Computed values

Calculations on α-MoCl3 with PBE+U+D3 yield a total (electronic + ionic) dielectric constant of 5.
Calculations on antiperovskite Sc3InB in Pm-3m with r2SCAN meta-GGA yield a mean atomic volume of 21 Å³ per atom. In experiments on it, the volume is 18.96 Å³/atom (diffraction).
With r2SCAN meta-GGA, we obtain for sodium silver arsenide (Na2AgAs) in Cmcm a formation enthalpy of -0.5 eV/atom.
Calculations on Cu3Ni2SbO6 in C2/m with r2SCAN meta-GGA yield a maximum local magnetic moment of 1.63 μB, a magnetisation μ0M of 0.00 T and an energy advantage of parallel spin alignment over the best alternative arrangement of -6 meV per magnetic atom.
Calculations on BaGe2As2 in P42mc with r2SCAN+rVV10 yield a formation enthalpy of -0.6 eV/atom.
With r2SCAN meta-GGA, we obtain for (TeOCl2)(Br2) in P1 a D_calc of 3.28 g/cm³, a decomposition energy (negative if stable) of 101 meV/atom and a cohesion energy of 2.19 eV/atom.
With HSE06 hybrid DFT, we obtain for iron oxide (FeO2) in I-42d a net spin moment of 0.0 Bohr magnetons per atom.
Calculations on FeSiF6 in P-1 with r2SCAN+U yield a D_calc of 3.59 g/cm³ and a decomposition energy (negative if stable) of -34 meV/atom.
With r2SCAN+D4, we obtain for bismuth rhodium sulfide (BiRhS) in P213 a formation enthalpy of -0.5 eV/atom.
With DFT (PBE), we obtain for Ti4ON4 in I4/m (no spin) an incompressibility of 233 GPa.
Calculations on intermetallic Tm3Pt in Pnma with r2SCAN meta-GGA yield a D_calc of 11.21 g/cm³ and a Fermi-level density of states of 0.95 per eV per atom.
Calculations on potassium palladium iodide (K2PdI4) in P4/mmm with r2SCAN meta-GGA yield a calculated electronic band gap of 1.0 eV.
Calculations on vanadium rhenium bromide (VReBr6) in P-62m with r2SCAN+U+rVV10 yield a D_calc of 5.31 g/cm³ and a decomposition energy (negative if stable) of 51 meV/atom.
With r2SCAN meta-GGA, we obtain for SmZnPO in R-3m (remark: 4f moments left out) a net spin moment of 0.0 Bohr magnetons per atom.
With r2SCAN meta-GGA, we obtain for NaCl-type CuBr a formation enthalpy of -0.2 eV/atom. As measured, CuBr (sphalerite, F-43m) has a formation enthalpy of -25.1 kcal/mol, or -0.544 eV/atom (298 K).
With r2SCAN meta-GGA, we obtain for actinium rhodium oxide (AcRhO3) in Pnma a D_calc of 9.56 g/cm³, a decomposition energy (negative if stable) of -83 meV/atom and a cohesion energy of 5.85 eV/atom.
With a learned potential, which relaxed it where DFT didn't, we obtain for yttrium copper boride (YCuB4) in Cmmm an average atomic volume at the MLIP-relaxed geometry of 9.92 Å³ per atom, a formation energy from geometry optimization with a machine learning interatomic potential alone of -0.387 eV/atom and an energy above hull after MLIP-only relaxation of 145 meV/atom.
With HSE06 hybrid DFT, we obtain for Ba2BN2H3 in Cm a calculated direct band gap of 4.46 eV.
With DFT (PBE), we obtain for KFeAlH6 in F-43m (no spin) a D_calc of 2.43 g/cm³, a cohesion energy of 2.38 eV/atom and a Fermi-level density of states of 0.56 per eV per atom.
With r2SCAN+U, we obtain for MnSbO4 in I41md a current spin polarization along the optimal direction of 0.0 %, a maximum altermagnetic splitting ΔE_max of 0.00 eV, an average altermagnetic (AM) splitting of opposite-spin bands of 0.000 eV and an energy of the lowest non-altermagnetic order relative to the lowest altermagnetic order of -49.3 meV per magnetic atom.
Calculations on promethium iridium phosphide (PmIr2P2) in P3121 with r2SCAN meta-GGA (remark: 4f moments left out) yield a net spin moment of 0.0 Bohr magnetons per atom.
With DFT (PBE), we obtain for Mg3NF3 in Pm-3m an incompressibility of 106 GPa.
Calculations on Mn3Pt2Te6I2 in P-3m1 with r2SCAN+rVV10 yield a calculated direct band gap of 0.77 eV.
Calculations on BiSeCl in Pnma with HSE06 hybrid DFT yield a calculated electronic band gap of 2.4 eV.